{"formula": "IrNiSi₄", "sg": "R3̄m, rhombohedral", "case": "at 2.5 GPa", "xc": "GGA-PBEsol", "volume [Å³ per atom]": 14.0}
{"formula": "Cu2Sc2S3Se", "sg": "C2", "xc": "PET-MAD-S 1.6 (machine-learned potential)", "volume [Å³ per atom]": 21.6}
{"formula": "TaW2O8", "sg": "Amm2", "case": "+1.6% uniaxial strain along [010]", "xc": "GGA-PBEsol", "volume [Å³ per atom]": 11.7}
{"formula": "galena (PbS)", "sg": "Fm-3m", "case": "at 1.5 GPa", "measured": "PbS (Fm-3m) at ambient pressure: volume 26.15 Å³/atom (diffraction)", "xc": "GGA-PBE", "volume [Å³ per atom]": 26.3}